Calculated properties

InF$_3$ (indium(III) fluoride) (space group R$\bar{3}$c)
functional: r2SCAN
volume: 14.8 Å³ per atom
observed: volume 15.19 Å³/atom (diffraction)